Computed values

- Ge8SnSe7 (Pm), middle pair: r2SCAN+rVV10 minimum distance between the two tin atoms 4.137 angstrom
- chalcopyrite magnesium silicon phosphide, substitutional Y on the Mg site (YMg), 1 out of 10: HSE06 calculated widest band gap in the vicinity of the Fermi level 1.900 eV, calculated energy gap between occupied and unoccupied states 0.000 eV [experimental value: undoped MgSiP2 (chalcopyrite, I-42d): band gap 2.34 eV (UV-vis-NIR transmittance)]
- La2CoAg (#11), (010) face, thickness t = 6.7 Å: HSE06 calculated E_g 0.00 eV
- SnZrS3 (#62), (010) face, thickness t = 3.7 Å: HSE06 electron affinity χ 3.87 eV
- scheelite lutetium orthovanadate: AM05 (remark: doubtful: it includes the strain energy of another functional's geometry) formation energy per atom -2.99 eV per atom
- MgAu8Al2 (#2), substitutional Ga on the Al site (GaAl), 1 out of 6: r2SCAN energy of substitution 0.66 eV
- Na2ZrCl6 (R-3), sheet, 3 layers: HSEsol calculated E_g 4.99 eV
- CuZrBr6 (#5), neutral vacancy on the Br sublattice (VBr) (next to 1 Cu), 32-atom host supercell, chemical potentials taken from the elemental phases: LDA (remark: doubtful: it includes the strain energy of another functional's geometry) formation enthalpy 0.98 eV
- D019 trititanium aluminide, substitutional Cu on the Al site (CuAl), 1 out of 12: TM (remark: doubtful: the moment doesn't fit the electron count, so bands are partly filled on this k-mesh) total spin moment m_s of the cell 1.672 μB, largest on-site spin moment 0.115 μB
- NaAlP2Se6, neutral vacancy on the Al sublattice (VAl) in a sheet, 40 atoms per supercell: r2SCAN+D4 total spin moment m_s of the cell 3 μB, largest on-site spin moment 0.199 μB
- Ge3Si (#11): HSE06 calculated widest band gap in the vicinity of the Fermi level 0.667 eV, calculated energy gap between occupied and unoccupied states 0.667 eV
- ScAs3S6 (#11), substitutional P on the S site (PS) (site 2 of 6), 1 out of 24: HSE06+D3(BJ) (remark: doubtful: it includes the strain energy of another functional's geometry) energy of substitution 1.60 eV
- CdZn3S3Se (Cm), (010) surface, 7.8 Å film: N12-SX calculated min. direct gap 3.431 eV
- WRu5Al4 (#123), (110) face, thickness t = 8.4 Å: r2SCAN work function Φ 4.82 eV
- VSi2 (P3212), Bi substituting for V, 1 in 9: PBEsol energy of substitution 6.96 eV
- Ga3AlP4 (P3m1), neutral Ga vacancy (site 6 of 6), 48-atom cell, from the pure elements: LDA (remark: doubtful: it includes the strain energy of another functional's geometry) formation enthalpy 4.64 eV